Computed values

Q: What does r²SCAN give for LaZnNTe (space group #33)?
A: The volume per atom is 24.1 A^3/atom.

Task: estimate the GGA-PBE result for TlPd3O4 (space group #225).
Answer: volume per atom 14.3 A^3/atom

In the lab, Na2GeO3 (Cmc21) shows a volume of 13.83 Å³/atom (diffraction).
Task: estimate the r2SCAN+U result for Na2GeO3 (space group Cmc21).
Answer: volume per atom 13.8 A^3/atom

Task: estimate the r2SCAN+U result for MnUF6 (space group #11).
Answer: volume per atom 12.3 A^3/atom

Task: estimate the r²SCAN result for ScWIr2B2 (space group #189).
Answer: volume per atom 12.3 A^3/atom

Q: What does GGA-PBE give for Sc2B3C9 (space group #6)?
A: The volume per atom is 9.2 A^3/atom.

Q: What does GGA-PBE give for KBaNbSe4 (space group #11)?
A: The volume per atom is 34.9 A^3/atom.

Q: What does r²SCAN give for Sr2CoH5 (space group #129)?
A: The volume per atom is 12.8 A^3/atom.

Task: estimate the r²SCAN result for AgSnF8 (space group #9).
Answer: volume per atom 13.9 A^3/atom

As measured, FeO (R-3m) has a volume of 10.04 Å³/atom (12 K, diffraction).
Task: estimate the r2SCAN+rVV10 result for FeO (space group #119).
Answer: volume per atom 11.5 A^3/atom

Task: estimate the r2SCAN+D4 result for SeICl3 (space group #217).
Answer: volume per atom 34.2 A^3/atom

Q: What does r²SCAN give for Fe2Co4AlSi (space group #123)?
A: The volume per atom is 11.1 A^3/atom.

Task: estimate the r2SCAN+rVV10 result for RbTlSe2 (space group #140).
Answer: volume per atom 30.5 A^3/atom

Q: What does GGA-PBE give for Rb2FeF6 (space group #139)?
A: The volume per atom is 18.2 A^3/atom.

Task: estimate the r²SCAN result for LiSr2Ir3 (space group R-3m).
Answer: volume per atom 19.4 A^3/atom

Q: What does vdW-DF3-opt2 give for W2TeSeS2 (space group Pmn21)?
A: The volume per atom is 20.2 A^3/atom.